RuBr3 (Pmmn): theory against experiment

Bulk modulus. Calculations give 19.4 GPa with r²SCAN+rVV10. Experiment gives 14 GPa (beta, chain structure with Ru-Ru dimers, 300 K, high-pressure synchrotron powder XRD).

Volume. Calculations give 26.46 Å³/atom with r²SCAN+rVV10. In the lab it is 26.69 Å³/atom (298 K, diffraction).

Density. Calculations give 5.35 g/cm³ with r²SCAN+rVV10. In the lab it is 5.42 g/cm³ (single crystal, directly measured density) and 5.34 g/cm³ (single crystal, X-ray density).